Formula & Symmetry & Case & Functional & Result & experiment \\
\hline
CuCsC2 & P42/mmc & - & r²SCAN & formation energy per atom 0.16 eV atom⁻¹ & - \\
beta1-trinickel silicide & - & - & MACE-MPA-0 (machine-learned potential) & formation energy per atom -0.44 eV atom⁻¹ & formation enthalpy = -149 kJ/mol (298 K) \\
Ta3W6Mo2 & C2/m & - & HSE06 & volume per atom 16.2 Å^3/atom & - \\
Al3CoHf2 & P63/mmc & - & PBEsol & shear sound speed (polycrystalline) 3.291 km/s; Debye temperature derived from elastic moduli 432.3 K & - \\
Al2AgCuTe4 & P1 & - & EV93 & calculated band gap 0.30 eV & - \\
NiFe3 & P63/mmc & at 8 GPa & PBEsol & mean density of states in a window of roughly ±0.2 eV centred on EF 1.710 states/eV per atom; spin polarisation in the vicinity of the Fermi level 58.48 %; highest spin moment of any atom 0.900 μ_B & - \\
CdI2-type hafnium ditelluride & - & -0.8% uniaxial deformation along [11-20] & rev-vdW-DF2 & mean density of states in a window of roughly ±0.2 eV centred on EF 0.296 states/eV per atom; average vF 4.706 10⁵ m/s; strain energy per atom 0.437 meV/atom; axial stress under uniaxial loading (tensile positive) -0.545 GPa & - \\
Yb3InC & Pm-3m & -1.5% uniaxial strain along [111] & GAM & mean density of states in a window of roughly ±0.2 eV centred on EF 1.466 states/eV per atom; strain energy per atom 1.162 meV/atom; axial stress under uniaxial loading (tensile positive) -0.751 GPa & - \\
SnCd3S3Se & P4/mmm & in the Cd3ZnS3Se lattice & r²SCAN & mean density of states in a window of roughly ±0.2 eV centred on EF 0.137 states/eV per atom & - \\
GaSeTe & P1 & - & r²SCAN & volume per atom 28.1 Å^3/atom & - \\
BiSrCs & P4/nmm & - & mBJ & electron effective mass 0.25 m₀ & - \\
NiBa2P2 & I4/mmm & - & PET-OMat-S (machine-learned potential) & volume per atom 31.7 Å^3/atom & - \\
CaCdSn & P63/mmc & - & SG4 & formation energy per atom -0.51 eV atom⁻¹ & - \\
NbWRh6 & P-3m1 & - & PET-OMat-S (machine-learned potential) & formation energy per atom -0.41 eV atom⁻¹ & - \\
FeZn7 & Fm-3m & - & MACE-MPA-0 (machine-learned potential) & softest optical mode frequency at q = 0 (negative if unstable) 89.93 cm⁻¹ & - \\
ZnPbTe2 & P4/mmm & - & SCAN & mean density of states in a window of roughly ±0.2 eV centred on EF 0.272 states/eV per atom; average vF 6.367 10⁵ m/s & - \\
Pt2Co3 & P-3m1 & biaxial ε∥ = -0.75%, (0001) plane & SOGGA11 & mean density of states in a window of roughly ±0.2 eV centred on EF 1.036 states/eV per atom; spin polarisation in the vicinity of the Fermi level -39.08 %; highest spin moment of any atom 1.854 μ_B; strain energy per atom 2.455 meV/atom; direction-averaged in-plane stress σip (positive for tension) -3.733 GPa & - \\
NbTaSc & P3m1 & - & MACE-MPA-0 (machine-learned potential) & volume per atom 19.4 Å^3/atom & - \\
vanadium monotelluride (VTe) & Cmcm & biaxial ε∥ = -2%, (001) plane & HSE06 & highest spin moment of any atom 2.472 μ_B & - \\
barium fluoride (BaF2) & P4/nmm & - & PBEsol & elastic stiffness c33 119.2 GPa; elastic stiffness c44 20.20 GPa; ν (Hill average) 0.330; longitudinal sound speed in the polycrystalline material 3.950 km/s; shear sound speed (polycrystalline) 1.988 km/s; Debye temperature derived from elastic moduli 254.9 K & BaF2 (CaF2 type, Fm-3m): Debye temperature = 294 K (298 K, diffraction, X-ray Debye-Waller factors); BaF2 (Fm-3m): Poisson's ratio = 0.307 (298 K, Hill average of single-crystal elastic constants); BaF2 (fluorite, Fm-3m): longitudinal speed of sound = 4.35 km/s (polycrystal), transverse speed of sound = 2.28 km/s (polycrystal) \\
V2WTaS8 & Pmm2 & ferromagnetic (010) planes stacked antiferromagnetically & BEEF-vdW & mean density of states in a window of roughly ±0.4 eV centred on EF 0.435 states/eV per atom; spin polarisation in the vicinity of the Fermi level -10.74 %; highest spin moment of any atom 1.104 μ_B & - \\
AuCaSb & P63mc & - & PBEsol & volume per atom 23.7 Å^3/atom & AuCaSb (P63/mmc): volume = 23.85 Å³/atom (diffraction) \\
C6H10N2O4 & Ibam & at 8 GPa & MACE-MPA-0+D3(BJ) (machine-learned potential) & volume per atom 7.0 Å^3/atom & C6H10N2O4 (Ibam) at ambient pressure: volume = 8.17 Å³/atom (293 K, diffraction) \\
VMo2S4 & C2/m & - & PBEsol & formation energy per atom -0.89 eV atom⁻¹ & - \\